[PBEsol+DMFT] WVO₄ (I4₁md, #109): largest lasting moment of a d shell in the paramagnet = 0.442 μB, largest instantaneous moment of a d shell = 1.608 μB, mass enhancement of the quasiparticles = 1.419
[HSE06] Ce3AlC (Pm-3m), Zn substituting for Al, 1 in 8 (remark: doubtful): net spin moment of the cell = 23.85 μB
[HSE06] oP10-FeB₄: theoretical band gap = 0.00 eV [observed: band gap = 0 eV (a metal, no gap)]
[LDA] SrGe₂I₃Br₃ (Cm, #8): hole mass (harmonic mean over directions) = 1.015 m_e